Computed values

cubic PdAuAgIn (F-43m), biaxially strained by +1.5% in the (111) plane, cell otherwise fixed
functional: LDA (VWN)
density of states within about 0.2 eV of the Fermi level: 0.324 states/eV per atom
mean Fermi velocity: 11.47 10⁵ m/s

hexagonal AuBSi (P63/mmc)
functional: GGA-PBEsol
volume: 13.7 Å³ per atom

tetragonal BaCuRuAs2 (I-4m2)
functional: r²SCAN
formation energy: -0.62 eV per atom

monoclinic HfPt3S8 (C2/m), keeping the HfPt3Se8 lattice
functional: PBE+D3(BJ)
remark: doubtful
mean electron effective mass: 0.53 electron masses

trigonal AlGaN2 (P3m1)
functional: HSE
calculated smallest direct gap: 3.991 eV

rhombohedral Sc5Al3N8 (R-3m), uniaxially strained by -4.5% along [1-100]
functional: r²SCAN
mean transverse strain: 1.046 %

monoclinic AlB2N3 (Cm), at 2 GPa
functional: mBJ
remark: doubtful
hole mass (harmonic mean over directions): 1.140 m_e

trigonal VMo3N4 (P-3m1), biaxial ε_∥ = -1%, (0001) plane
functional: PET-OMat-S (machine-learned potential)
volume: 9.6 Å³ per atom

SrScC4 (C2/m)
functional: PET-OMat-S (machine-learned potential)
bulk modulus: 80 GPa

monoclinic YGaAl4N6 (Cm), biaxial ε_∥ = -0.5%, (001) plane
functional: PET-OMat-S (machine-learned potential)
energy relative to the unstrained cell: 0.661 meV/atom
mean in-plane stress, positive in tension: -1.704 GPa

orthorhombic Y2Se2HI (Pmm2), biaxially strained by +3% in the (010) plane, cell otherwise fixed
functional: GGA-PBEsol
mean distance to the nearest neighbour: 2.559 Å
shortest distance from I to its first shell of neighbours: 2.999 Å
longest distance from I to its first shell of neighbours: 2.999 Å

BiSbTe3, nanosheet
functional: GGA-PBE
lowest optical phonon at the zone centre (negative if imaginary): 37.78 cm⁻¹

wurtzite AlN (P63mc), -0.8% biaxial strain in the (0001) plane
functional: PBEsol+D3(BJ)
remark: without LO-TO splitting
highest zone-center phonon frequency: 737 cm⁻¹
measured: AlN (F-43m): highest zone-centre phonon = 646 cm⁻¹ (film, infrared spectroscopic ellipsometry)

triclinic Cs4MnSn2O7 (P-1)
functional: PBE+U
lattice constant a: 7.022 Å
lattice constant b: 7.871 Å
lattice constant c: 7.946 Å

monoclinic HfZr2TiO8 (P2)
functional: r²SCAN
mean electron effective mass: 0.93 electron masses

orthorhombic Sr3NbRu2O9 (Cmmm), biaxial ε_∥ = +1%, (001) plane
functional: GGA-PBE
lattice constant a: 5.704 Å
lattice constant b: 17.14 Å
lattice constant c: 3.979 Å
density: 5.994 g/cm³
mean distance to the nearest neighbour: 2.147 Å
shortest distance from O to its first shell of neighbours: 1.986 Å

trigonal Hf2TiSe6 (P-3m1), keeping the Hf2ZrSe6 lattice
functional: PBE+D3(BJ)
bulk modulus: 27 GPa

trigonal Ru3Co6Cu5 (P3m1), uniaxially strained by +1% along [0001]
functional: GGA-PBEsol
lattice constant a: 2.550 Å
lattice constant c: 28.77 Å
density: 9.992 g/cm³
mean distance to the nearest neighbour: 2.491 Å
shortest distance from Co to its first shell of neighbours: 2.415 Å
longest distance from Co to its first shell of neighbours: 2.550 Å

tetragonal V2Al5 (P4/mbm), biaxial ε_∥ = -0.5%, (001) plane
functional: rev-vdW-DF2
density of states within about 0.4 eV of the Fermi level: 0.573 states/eV per atom

periclase (MgO)
functional: r²SCAN
hole mass (harmonic mean over directions): 0.884 m_e

trigonal Si2CGe (P3m1), biaxial ε_∥ = -3%, (0001) plane
functional: GGA-PBE
volume: 14.8 Å³ per atom

hexagonal TaVSe2Te2 (P-6m2), keeping the TaNbSe2Te2 lattice
functional: DFT-LDA
net magnetic moment: 0.12 μB per atom

HfTiSi2 (Pmc21), -2.4% uniaxial strain along [100]
functional: r²SCAN
density of states within about 0.2 eV of the Fermi level: 0.270 states/eV per atom

orthorhombic CoAg (Amm2)
functional: GGA-PBE
calculated band gap: 0.00 eV

TiS (P63/mmc), +3% uniaxial strain along [11-20]
functional: SevenNet-0 (machine-learned potential)
energy relative to the unstrained cell: 4.828 meV/atom
uniaxial stress, positive in tension: 3.344 GPa

tetragonal BiCuSeO (P4/nmm), biaxial ε_∥ = -1%, (110) plane
functional: GGA-PBEsol
remark: doubtful: the gap is so narrow that the bands may be inverted
hole mass (harmonic mean over directions): 0.413 m_e
measured: BiCuSeO (P4/nmm): hole mass = 0.8 m_e (polycrystal, 298 K, density-of-states, undoped, single parabolic band analysis with acoustic phonon scattering, Seebeck and carrier concentration)

monoclinic Mg4HfZrO8 (C2/m)
functional: r²SCAN
mean distance from the Zr site to its 6 nearest neighbours: 2.100 Å

trigonal CaMn2Sb2 (P-3m1)
functional: PET-OMat-S (machine-learned potential)
remark: without LO-TO splitting
highest zone-center phonon frequency: 181 cm⁻¹

CoPd (R-3m)
functional: DFT-LDA
density of states within about 0.2 eV of the Fermi level: 1.125 states/eV per atom
mean Fermi velocity: 3.493 10⁵ m/s
spin polarisation near the Fermi level: -73.04 %
largest spin moment on one atom: 1.864 μB
measured: Co0.5Pd0.5 (alloy, Fm-3m): ordered moment = 1.97 μB (for Co, magnetic diffuse neutron scattering)

wurtzite InSb, uniaxially strained by +0.75% along [1-100]
functional: PET-OMAD-S (machine-learned potential)
remark: without LO-TO splitting
highest zone-center phonon frequency: 173 cm⁻¹
measured: unstrained InSb (F-43m): highest zone-centre phonon = 184.8 cm⁻¹

orthorhombic Cs3KRb2Cl3Br3 (Cmm2), biaxial ε_∥ = +2.4%, (010) plane
functional: HSE06@PBE
calculated band gap: 5.21 eV

tetragonal SrAl2SnO6 (P4/mmm)
functional: GGA-PBE
density: 5.571 g/cm³
mean distance to the nearest neighbour: 2.017 Å
lattice constant a: 3.781 Å
lattice constant c: 7.430 Å
mean distance from the Sn site to its 12 nearest neighbours: 2.582 Å